First-principles data

When Cu2InGaTe4 in I-4 (at 8 GPa) is calculated with DFT-HSE06, the V/N is 25.9 Å³ per atom.
When Cs2SnCl4Br2 in No. 139 is calculated with PET-OMAD-S (machine-learned potential), the V/N is 32.3 Å³ per atom.
When ZnSi3 in P-6m2 is calculated with SCAN, the V/N is 14.2 Å³ per atom.
When NbS2F2 in No. 2 (at a pressure of 2 GPa) is calculated with HSE06+D3(BJ), the V/N is 15.3 Å³ per atom.
We ran DFT-PBEsol on FrCsPb2F6 in No. 225 (-1.6% (111) biaxial strain) and found that its V/N is 22.2 Å³ per atom.
We ran PET-MAD-S 1.6+D3(BJ) (machine-learned potential) on In2AlN3 in No. 186 and found that its V/N is 13.6 Å³ per atom.
We ran DFT-r2SCAN on Ba2O in P4/nmm and found that its V/N is 41.7 Å³ per atom.
We ran PET-MAD-S 1.6 (machine-learned potential) on Fr2K4I4BrCl in No. 8 and found that its V/N is 45.9 Å³ per atom.
We ran DFT-PBEsol on D022-MgAl3 and found that its V/N is 17.5 Å³ per atom.
We ran DFT-PBEsol on KRbAgRhF6 in No. 216 and found that its V/N is 15.9 Å³ per atom.
We ran r²SCAN+D3(BJ)-ATM on SrIrO3 in No. 74 and found that its V/N is 12.2 Å³ per atom.
We ran SevenNet-l3i5 (machine-learned potential) on ZnHgTe2 in No. 156 (+3% (11-20) biaxial strain) and found that its V/N is 34.3 Å³ per atom.
We ran DFT-PBEsol on Pd2CuAl3 in P-3m1 and found that its V/N is 13.7 Å³ per atom.
We ran mBEEF on ScAgGa in No. 187 ([1-100] axis strained uniaxially by +0.75%) and found that its V/N is 18.8 Å³ per atom.
We ran BEEF-vdW on BaCaZn2Sn2 in P-3m1 and found that its V/N is 28.8 Å³ per atom.
We ran DFT-PBEsol on MgMnCr4Se8 in No. 216 and found that its V/N is 21.0 Å³ per atom.
When TiSe2 in No. 227 is calculated with DFT-r2SCAN, the V/N is 22.6 Å³ per atom. Experiment gives TiSe2 (P-3m1) a volume of 21.80 Å³/atom (diffraction).
We ran MACE-MPA-0 (machine-learned potential) on ScIn2AlN4 in No. 65 (at a pressure of 3 GPa) and found that its V/N is 11.3 Å³ per atom.
When Mo in Im-3m (-1.5% uniaxial strain along [001]) is calculated with EAM (force field), the V/N is 15.5 Å³ per atom. In the lab, unstrained Mo (Im-3m) shows a volume of 15.58 Å³/atom (diffraction).
When TiCoAl in I4mm (-1% uniaxial strain along [001]) is calculated with DFT (LDA), the V/N is 12.8 Å³ per atom.
We ran DFT-HSE06 on Fe8B3C in No. 89 and found that its V/N is 9.5 Å³ per atom.
When Cd4S3Se in No. 156 is calculated with vdW-DF-cx, the V/N is 25.6 Å³ per atom.
When GeSi3 in No. 122 is calculated with DFT-HSE06, the V/N is 20.7 Å³ per atom.
When IrPd2Al4 in Cmmm is calculated with PET-OMat-S (machine-learned potential), the V/N is 15.6 Å³ per atom.